calcite-type iron borate (R-3c), [0001] axis strained uniaxially by -2% by GGA-PBEsol -> hole mass (harmonic mean over directions) 0.872 m_e, largest spin moment on one atom 3.793 μB, energy relative to the unstrained cell 2.246 meV/atom, uniaxial stress, positive in tension -3.776 GPa; vs experiment: unstrained FeBO3 (R-3c): ordered moment 4.7 μB (for Fe, 77 K)
MgMn2NbO6 (P1) by HSE12 -> hole mass (harmonic mean over directions) 2.352 m_e, shear modulus (Hill average) 67.73 GPa, Young's modulus (Hill average) 177.9 GPa, largest spin moment on one atom 4.371 μB, Poisson's ratio (Hill average) 0.313, longitudinal speed of sound in a polycrystal 7.116 km/s
CS<sub>14</sub> (R-3m), under biaxial strain of +3% in the (0001) plane by LDA -> hole mass (harmonic mean over directions) 3.164 m_e
RuAgF6 (R-3) by HLE17 (remark: doubtful) -> hole mass (harmonic mean over directions) 2.587 m_e
C17H22B10 (P-1), at 1 GPa by r²SCAN+D3(BJ)-ATM (remark: doubtful: the cell isn't fully relaxed) -> hole mass (harmonic mean over directions) 3.814 m_e
P<sub>2</sub>SSe<sub>2</sub> (C2/m), at a pressure of 0.5 GPa by mTASK -> hole mass (harmonic mean over directions) 0.300 m_e
KMgBiI6 (P312), at 3 GPa by BLYP (remark: doubtful) -> hole mass (harmonic mean over directions) 1.176 m_e
α-nickel molybdate, under biaxial strain of +0.8% in the (001) plane by HISS -> hole mass (harmonic mean over directions) 1.443 m_e, largest spin moment on one atom 1.774 μB; vs experiment: unstrained NiMoO4 (C2/m): ordered moment 1.62 μB (for Ni, 1.5 K, neutron powder diffraction)
PdCs<sub>2</sub>S<sub>2</sub> (Immm), at the lattice parameters of Cs<sub>2</sub>PdSe<sub>2</sub> by LAK (remark: doubtful) -> hole mass (harmonic mean over directions) 1.631 m_e
brookite (titanium dioxide), under biaxial strain of -1.5% in the (001) plane by GFN1-xTB (tight binding) -> hole mass (harmonic mean over directions) 3.236 m_e, energy relative to the unstrained cell 3.786 meV/atom, mean in-plane stress, positive in tension -4.272 GPa; vs experiment: unstrained TiO2 (anatase, I41/amd): hole mass 0.8 m_e
Cd<sub>2</sub>Cu<sub>2</sub>Cs<sub>2</sub>Se<sub>3</sub>S (Cm), [100] axis strained by +2.25%, remaining dimensions unchanged by r²SCAN -> hole mass (harmonic mean over directions) 1.471 m_e, energy relative to the unstrained cell 1.609 meV/atom, uniaxial stress, positive in tension 0.762 GPa
C<sub>6</sub>H<sub>18</sub>BGaO (P2<sub>1</sub>/c), at a pressure of 0.5 GPa by r²SCAN+D3(BJ)-ATM -> hole mass (harmonic mean over directions) 3.870 m_e